DFT results

## AlAsInP [No. 25], at a pressure of 2 GPa
DFT-PBE results
d_max from Al to its first coordination shell: 2.460 angstrom
relative change in volume ΔV/V_0: -2.897 %

## ordered W0.5Mo0.5N [No. 164], (11-20) plane strained biaxially by +3%
DFT-r2SCAN results
DOS near E_F (about ±0.4 eV): 0.491 states/eV per atom
mean in-plane normal stress in the tension-positive convention: 20.99 GPa

## SeSn3Zr5 [No. 193], (0001) plane strained biaxially by -1.6%
DFT-PBEsol results
lattice parameter a: 8.405 angstrom
cell parameter along the c axis: 6.048 angstrom
density ρ: 8.000 g/cm^3
⟨d_NN⟩: 2.811 angstrom
minimum first-shell distance around Zr: 2.670 angstrom
d_max from Zr to its first coordination shell: 3.226 angstrom

## TiWAl6 [C2/m], on the lattice of TiWGa6
DFT (LDA) results
DOS near E_F (about ±0.2 eV): 0.254 states/eV per atom

## GeSi2O6 [C2], +1% biaxial strain in the (001) plane
WC results
calculated bandgap energy: 4.52 eV

## LiMnO4P [No. 82]
DFT-HSE06 results
net magnetization: 0.71 μB/atom

## Sr2NiTeO6 [I4/m]
PBE0 results
remark: not the ground state
calculated bandgap energy: 3.98 eV
experiment: Sr2NiTeO6 (C2/m): band gap = 3.71 eV (powder, 298 K, diffuse reflectance)

## Ge3Si3N8 [Pm], +2.25% biaxial strain in the (001) plane, other dimensions held
revPBE results
average electron effective mass: 0.39 m_0